DFT results

antifluorite Mg2Ge (111) in Fm-3m, no. 225, 7.3 Å thick layer; HSE06@PBE; calculated band gap 1.2 eV [expt.: bulk Mg2Ge (CaF2 type, Fm-3m): band gap = 0.57 eV (indirect, optical)]
ordered Si0.5Ge0.5 (11-20) in R-3m, no. 166, H-terminated 3.9 Å slab; DFT (PBE); calculated band gap 2.2 eV [expt.: Si0.5Ge0.5 (alloy, amorphous): optical gap = 1.45 eV (film, hydrogenated a-Si,Ge:H, about 50 at.% Ge, glow discharge, Tauc plot)]
Ga2ScInN4 in Pmmm, no. 47; PW91; calculated band gap 0.0 eV
TeO3 in C2/m; HSE06@PBE; calculated band gap 3.6 eV [expt.: TeO3 (R-3c): band gap = 3.1 eV (reanalysis of a published diffuse reflectance spectrum)]
HfSSe in C2/m, no. 12, two-dimensional structure, 2L; HSE06@PBE; calculated band gap 1.5 eV
Mn2GaSi (100) in Pmn2_1, no. 31, 7.7 Å thick layer; DFT (PBE); calculated band gap 0.0 eV
α-ZrNBr, two-dimensional structure, 1 ML; HSE06@PBE; calculated band gap 3.1 eV
hexagonal ZnTe in P6_3mc, no. 186; HSEsol; calculated band gap 1.9 eV [expt.: ZnTe (P63mc): band gap = 2.3 eV (nanostructure, micro-photoluminescence of single nanowires at room temperature)]
Sn2AsP in P4/mmm; DFT (r2SCAN); calculated band gap 0.0 eV
TaN, (10-10) surface slab, around 7 Å in thickness; revPBE; calculated band gap 0.0 eV
ZrO2, (001) surface slab, t ≈ 14 Å, outermost O atoms replaced with Se; HSE06@PBE; calculated band gap 3.0 eV
TaNb2Se6 in C2/m, sheet, 1 layer; vdW-DF-cx; calculated band gap 0.0 eV